DFT results

With r²SCANh, we obtain for Mg2Ga2Te5 (#164) a computed band gap of 0.88 eV.
With G0W0 with spin-orbit coupling, we obtain for Al2GeSe (#122) a computed band gap of 2.10 eV.
With HSE06, we obtain for Cd4BeS5 (#82) a computed band gap of 2.64 eV.
Calculations on Ba3Pt2O7 (#9) with HSE06 yield a computed band gap of 0.66 eV.
When CdGa2S4 (I-4) is measured, the band gap is 3.44 eV (298 K, direct; nature of gap disputed, absorption). With HSE06, we obtain for defect chalcopyrite CdGa2S4 (#82) a computed band gap of 3.30 eV.
With DD-RSH-CAM with spin-orbit coupling, we obtain for K2Zr2O5 (Pnna) a computed band gap of 7.38 eV.
With DD-RSH-CAM with spin-orbit coupling, we obtain for MgAl2Te4 (#82) a computed band gap of 3.08 eV.
Calculations on LaRu2C2 (#139) with r2SCAN yield a computed band gap of 0.00 eV.
In the lab, CoSbS (pararammelsbergite type, Pbca) shows a band gap of 0.5 eV (thermal gap, from data above 600 K, resistivity vs temperature). With r²SCAN+rVV10, we obtain for CoSbS (#198) a computed band gap of 0.81 eV.
In experiments on NaCd4P3 (R-3m), the band gap is 1.0 eV (nanostructure, diffuse reflectance). Calculations on NaCd4P3 (R-3m) with HSE06 yield a computed band gap of 0.65 eV.
With HSE06, we obtain for Ca3Al2Si3O12 (Ia-3d) a computed band gap of 7.07 eV.
With r2SCAN, we obtain for ordered Ba0.5Ca0.5Te2 (#125) a computed band gap of 0.53 eV.
With r²SCAN0, we obtain for Y2MoO6 (#15) a computed band gap of 4.60 eV.
With DD-r²SCANH with spin-orbit coupling, we obtain for ordered CuAlSe0.5S1.5 (#5) a computed band gap of 3.20 eV.
With HSE06, we obtain for Li2CaCeF8 (#82) a computed band gap of 4.86 eV.
With HSE06, we obtain for ordered ZnSn0.5Ge0.5P2 (#82) a computed band gap of 1.89 eV.